Simulation summary

compound & space group & experiment & functional & result \\
\hline
orthorhombic Ag2SO4 & Fddd & band gap = 3.86 eV (orthorhombic, powder, 300 K, UV-vis-NIR diffuse reflectance) & r²SCAN & calculated band gap 1.69 eV \\
pyrochlore Tl$_{2}$Mn$_{2}$O$_{7}$ & - & saturation moment per atom = 0.498 μB (pyrochlore) & r²SCAN & net magnetic moment 0.55 μB/atom \\